Calculated properties

* Ta2O5 (Cm, monoclinic): r²SCAN minimum nearest-neighbour distance for Ta 1.861 Å
* WSeS, freestanding sheet, +2.25% uniaxial strain along the shortest lattice vector: GGA-PBE hole eff. mass (directional harmonic avg.) 0.428 m_e, strain-induced change in total energy 5.650 meV atom⁻¹, 2D uniaxial stress σ (positive in tension) 2.649 N/m
* LaSb5O12 (R-3m, rhombohedral): CHGNet 0.3.0+D3(BJ) (machine-learned potential) cell volume per atom 14 Å³/atom [experiment: volume = 13.96 Å³/atom (293 K, diffraction)]
* Li3PSeS3 (Ama2, orthorhombic): RPBE calculated E_gap 2.5 eV
* willemite-II Si3N4, under biaxial strain of +2.4% in the (111) plane: GFN1-xTB (tight binding) (remark: doubtful) hole eff. mass (directional harmonic avg.) 2.373 m_e
* CdCuZnTe3 (Imm2, orthorhombic), uniaxially strained by +1% along [010]: GGA-PBEsol unit-cell parameter a 4.279 Å, cell length b 4.352 Å, unit-cell edge length c 18.43 Å, calculated density 6.041 g/cm^3, nearest-neighbor distance averaged over all atoms 2.609 Å, shortest Cd nearest-neighbour distance 2.785 Å
* OsSi (P63/mmc, hexagonal), starting prototype: wurtzite: PET-OMAD-S (machine-learned potential) cell volume per atom 17 Å³/atom [experiment: OsSi (P213): volume = 13.22 Å³/atom (diffraction)]
* WPb2 (P6222, hexagonal), pressurized to 0.5 GPa: GGA-PBE electronic DOS in a window of about ±0.2 eV centered on the Fermi energy 0.691 states/eV per atom
* Ni: rSCAN electronic DOS in a window of about ±0.2 eV centered on the Fermi energy 1.253 states/eV per atom, mean magnitude of the group velocity on the Fermi surface 3.514 10⁵ m/s, degree of spin polarisation around EF -77.19 %, largest on-site spin moment 0.809 Bohr magnetons [experiment: ordered moment = 0.62 μB (for Ni, neutron scattering)]
* ordered InP0.75As0.25 (Cm, monoclinic), under biaxial strain of -0.5% in the (010) plane: PET-OMAD-S (machine-learned potential) cell volume per atom 26 Å³/atom
* Zr3GeO8 (Amm2, orthorhombic): HSE06 calculated minimum direct band gap 4.404 eV
* ordered W0.5Mo0.5O3 (P4cc, tetragonal), under biaxial strain of -1.5% in the (001) plane: LDA (remark: doubtful) average electron effective mass 0.24 m_e